First-principles data

GeZnO₂ (space group Pmn2₁, no. 31)
functional: DFT-r2SCAN
remark: doubtful: it includes the strain energy of another functional's geometry
formation energy: -1.3 eV per atom

ordered W₀.₅Mo₀.₅N (space group Pmm2, no. 25)
functional: PBE+SOC
density of states N(E) averaged over approximately EF ± 0.2 eV: 0.510 states/eV per atom
mean Fermi velocity ⟨vF⟩: 5.470 10⁵ m/s

GaSb (gallium antimonide), on the lattice of AlSb
functional: PBEsol0
computed Eg (direct): 0.774 eV
experimental value: unstrained GaSb (zinc blende, F-43m): band gap 0.81 eV (0 K, low-temperature photoluminescence)

Tl₃CdNa₄ (space group P-4m2, no. 115)
functional: PET-OMAD-S (machine-learned potential)
isotropic shear modulus μ (Hill approximation): 9.64 GPa
VRH-averaged elastic modulus E: 25.31 GPa
elastic constant C11: 43.04 GPa
elastic constant C12: 3.98 GPa
elastic constant C13: 20.47 GPa
elastic constant C33: 26.73 GPa

ordered CsSn₀.₅Ge₀.₅I₃ (space group P4/m, no. 83), -3% uniaxial strain along [100], other dimensions held
functional: DFT-PBEsol
average nearest-neighbor distance: 3.134 Å
min. Ge–1NN distance: 2.901 Å
largest Ge–ligand distance in the first coordination shell: 3.051 Å

SnTi₂O₆ (space group C2, no. 5)
functional: DFT-PBEsol
mass density: 3.050 g cm⁻³
average nearest-neighbor distance: 1.818 Å
a-axis length: 9.858 Å
b-axis length: 5.564 Å
c-axis length: 6.165 Å
β angle of the conventional unit cell: 90.81 deg

KLuSn2O6 (space group P4/mmm)
functional: MACE-MPA-0 (machine-learned potential)
isotropic shear modulus μ (Hill approximation): 82.71 GPa
VRH-averaged elastic modulus E: 209.9 GPa
elastic constant C11: 277.0 GPa
elastic constant C12: 74.30 GPa
elastic constant C13: 85.96 GPa
elastic constant C33: 322.6 GPa

ordered In₀.₅Ga₀.₅P (space group P3m1, no. 156)
functional: vdW-DF-cx
remark: doubtful: it includes the strain energy of another functional's geometry
formation energy: -0.2 eV per atom